{"formula": "monoclinic Cs3Ag(PO4)2", "sg": "C2/m, #12", "xc": "r2SCAN", "volume per atom [A^3/atom]": 19.8}
{"formula": "monoclinic LiV2O2(BO3)", "sg": "P21/c, #14", "xc": "r2SCAN+U", "volume per atom [A^3/atom]": 9.3}
{"formula": "Ca2InBr5", "sg": "Cmcm", "xc": "r2SCAN+rVV10", "volume per atom [A^3/atom]": 33.0}
{"formula": "rhombohedral Na2LiIrBr6", "sg": "R3, #146", "xc": "r2SCAN+rVV10", "volume per atom [A^3/atom]": 26.7}
{"formula": "monoclinic TlCuScF6", "sg": "C2, #5", "xc": "r2SCAN+U", "volume per atom [A^3/atom]": 17.1}
{"formula": "tetragonal Cs3AgF5", "sg": "P4/mbm, #127", "xc": "r2SCAN", "volume per atom [A^3/atom]": 23.4}
{"formula": "Sn3P4", "sg": "C2/m", "xc": "r2SCAN", "volume per atom [A^3/atom]": 23.0}
{"formula": "monoclinic HoHP4O12", "sg": "P21/c, #14", "xc": "r2SCAN", "volume per atom [A^3/atom]": 12.7, "expt.": "volume = 12.64 Å³/atom (296 K, diffraction)"}
{"formula": "NbFeP2", "sg": "Pnma", "xc": "r2SCAN", "volume per atom [A^3/atom]": 13.9}
{"formula": "hexagonal Hf6CoAs2", "sg": "P-62m, #189", "xc": "r2SCAN", "volume per atom [A^3/atom]": 18.6}
{"formula": "orthorhombic YRhIn4", "sg": "Cmcm, #63", "xc": "r2SCAN", "volume per atom [A^3/atom]": 22.6}
{"formula": "orthorhombic Ca2CdSb2", "sg": "Cmc21, #36", "xc": "r2SCAN+rVV10", "volume per atom [A^3/atom]": 29.3, "expt.": "Ca2CdSb2 (Pnma): volume = 29.25 Å³/atom (120 K, diffraction)"}